LaScP2 [P4/mmm] by DFT-HSE06 (remark: without LO-TO splitting) => highest phonon wavenumber at q = 0 (without LO–TO splitting) 322 cm-1
SrN6 [Fddd] by DFT-r2SCAN (remark: without LO-TO splitting) => highest phonon wavenumber at q = 0 (without LO–TO splitting) 2183 cm-1
PdRuF6 [R-3], -1% equibiaxial strain in (0001) by SevenNet-0 (machine-learned potential) (remark: without LO-TO splitting) => highest phonon wavenumber at q = 0 (without LO–TO splitting) 500 cm-1
γ-trisilicon tetranitride [Fd-3m], +2% equibiaxial strain in (111) by DFT-r2SCAN (remark: without LO-TO splitting) => highest phonon wavenumber at q = 0 (without LO–TO splitting) 937 cm-1; vs experiment: unstrained Si3N4 (P63/m): highest zone-centre phonon 1047 cm⁻¹ (Raman)